NaCl-type TbS: calculated and measured properties

Density: calculated: DFT-PBE 7.41 g/cm³; DFT (r2SCAN) 7.47 g/cm³ | lab: 7.56 g/cm³ (NaCl type)
Volume: calculated: DFT (r2SCAN) 21.23 Å³/atom; DFT-PBE 21.41 Å³/atom | lab: 20.98 Å³/atom (diffraction)